Simulation summary

Calculations on bcc columbium with optB88-vdW yield a volume of 18.0 Å³/atom. When it is measured, the volume is 17.98 Å³/atom (diffraction).
With RPBE, we obtain for AlInCu$_2$O$_4$ (#12) a volume of 12.6 Å³/atom.
With EAM (force field), we obtain for L12 Ni$_3$Pd a volume of 12.0 Å³/atom.
Calculations on WAg (#221) with EAM (force field) yield a volume of 16.5 Å³/atom.
Calculations on Ta$_2$TiSi$_6$ (#21) (-2% uniaxial strain along [010]) with GGA-PBE yield a volume of 14.3 Å³/atom.
With GGA-PBEsol, we obtain for PtOS (#129) a volume of 12.4 Å³/atom.
Calculations on FeLi$_2$BO$_4$ (#7) with PBE+U yield a volume of 9.4 Å³/atom.
Calculations on η-Cu2In (P63/mmc) with PET-OMat-S (machine-learned potential) yield a volume of 15.4 Å³/atom.